Computed values

cadmium tin oxide (CdSnO₃) (No. 161) | r2SCAN | bulk modulus 175 GPa; vs lab value: CdSnO3 (phase not stated): bulk modulus 185 GPa
ordered In₀.₂₅Al₀.₁₂₅Ga₀.₆₂₅Te₀.₅S₀.₅ (No. 8) | PET-OMAD-S+D3(BJ) (machine-learned potential) | bulk modulus 37 GPa
chromium boride (CrB₄) (No. 71) | PBEsol | bulk modulus 291 GPa; vs lab value: CrB4 (Pnnm): bulk modulus 232 GPa
ordered AlP₀.₅As₀.₅ (No. 123) | PBEsol | bulk modulus 99 GPa
ordered Cd₀.₂Hg₀.₄Zn₀.₄Te (No. 160) | PBEsol | bulk modulus 44 GPa
Pb₄SnS₄Se (No. 8) | PBEsol | bulk modulus 58 GPa
Ca2ScAg3 (P4/mmm) | HSE12s | bulk modulus 44 GPa
titanium tantalum antimonide (Ti₂TaSb) (No. 123) | PBEsol | bulk modulus 149 GPa
ordered Zr₀.₂₅Ti₀.₇₅NiGe (No. 215) | r2SCAN | bulk modulus 156 GPa
Sc₄Cu₂ZnAl intermetallic (No. 166) | PET-MAD-S 1.6 (machine-learned potential) | bulk modulus 78 GPa
KHBr2 (I4/mcm) | WC | bulk modulus 14 GPa
ordered GaP₀.₂Sb₀.₈ (No. 44) | PET-MAD-S 1.6 (machine-learned potential) | bulk modulus 53 GPa